Task: estimate the vdW-DF2 result for cesium antimony bromide (space group P$\bar{3}$m1, no. 164).
Answer: mean atomic volume 40.7 Å³ per atom
Measurements on Cs3Sb2Br9 (P-3m1) find a volume of 37.80 Å³/atom (diffraction).

Q: What does BLYP give for In$_{3}$Ce (space group Pm$\bar{3}$m, no. 221)?
A: The mean atomic volume is 28.5 Å³ per atom.
In the lab, In3Ce (Pm-3m) shows a volume of 25.80 Å³/atom (diffraction).

Q: What does B3LYP give for B35 iron germanide?
A: The magnetic moment is 1.32 Bohr magnetons per atom.
Experiment gives FeGe (cubic B20, P213) a saturation moment per atom of 0.5 μB.

Task: estimate the r2SCAN+rVV10 result for Fe$_{4}$CaSb$_{12}$ (space group Im$\bar{3}$, no. 204).
Answer: Fe spin moment 1.38 μB